{"formula": "CaSbS2Br", "sg": "C2/m", "xc": "HSE06", "theoretical electronic band gap [eV]": 2.28}
{"formula": "K3Tl3PbBr8", "sg": "R-3m, #166", "xc": "r2SCAN+rVV10", "theoretical electronic band gap [eV]": 3.67}
{"formula": "La2YCo9", "sg": "R-3m, #166", "xc": "HSE06", "theoretical electronic band gap [eV]": 0.00}
{"formula": "Sc2Ti2CSb2", "sg": "I4/mmm, #139", "xc": "r²SCAN", "theoretical electronic band gap [eV]": 0.00}
{"formula": "Ca2GdRuO6", "sg": "Pc, #7", "xc": "HSE06", "theoretical electronic band gap [eV]": 2.74}
{"formula": "KNa2UBr6", "sg": "R3, #146", "xc": "HSE06", "theoretical electronic band gap [eV]": 3.19}
{"formula": "SrPb5Br12", "sg": "C2/m, #12", "xc": "HSE06", "theoretical electronic band gap [eV]": 3.40}
{"formula": "BaRhPuS3", "sg": "Cmcm, #63", "xc": "HSE06", "theoretical electronic band gap [eV]": 0.00}
{"formula": "Fe6Rh5Pt", "sg": "P2/m", "xc": "r²SCAN", "theoretical electronic band gap [eV]": 0.00}
{"formula": "LiCaMoO4Cl", "sg": "P21/m, #11", "xc": "HSE06", "theoretical electronic band gap [eV]": 5.63}
{"formula": "CaYAuTe3", "sg": "Cmcm", "xc": "r2SCAN+rVV10", "theoretical electronic band gap [eV]": 0.84}
{"formula": "Li5IrO4", "sg": "C2/m, #12", "xc": "HSE06", "theoretical electronic band gap [eV]": 1.66}
{"formula": "KNiInCl6", "sg": "P312, #149", "xc": "HSE06", "theoretical electronic band gap [eV]": 4.63}
{"formula": "BaYInO4", "sg": "P21/c", "xc": "HSE06", "theoretical electronic band gap [eV]": 4.19}
{"formula": "BaNd2CuO5", "sg": "P4/mbm", "xc": "r2SCAN+U", "remark": "4f levels left out", "theoretical electronic band gap [eV]": 2.03}
{"formula": "Na4LiNi5O10", "sg": "C2/m", "xc": "HSE06", "theoretical electronic band gap [eV]": 2.06}
{"formula": "GdY3V4O16", "sg": "C222, #21", "xc": "r²SCAN", "theoretical electronic band gap [eV]": 3.33}
{"formula": "CuNiFeF6", "sg": "P42nm, #102", "xc": "HSE06", "theoretical electronic band gap [eV]": 1.27}
{"formula": "NaYbS2", "sg": "R-3m, #166", "xc": "HSE06", "theoretical electronic band gap [eV]": 2.24, "measured": "band gap 2.7 eV (optical absorption)"}
{"formula": "KAg2Cd2F7", "sg": "Imm2, #44", "xc": "HSE06", "theoretical electronic band gap [eV]": 2.62}
{"formula": "Ba4O3F2", "sg": "C2/m, #12", "xc": "HSE06", "theoretical electronic band gap [eV]": 4.21}
{"formula": "NaPuSiS4", "sg": "P-1, #2", "xc": "HSE06", "theoretical electronic band gap [eV]": 2.87}
{"formula": "CsAcMo2O7", "sg": "P4/mmm, #123", "xc": "HSE06", "theoretical electronic band gap [eV]": 1.80}
{"formula": "TlFeW2O8", "sg": "P-3m1, #164", "xc": "HSE06", "theoretical electronic band gap [eV]": 3.72}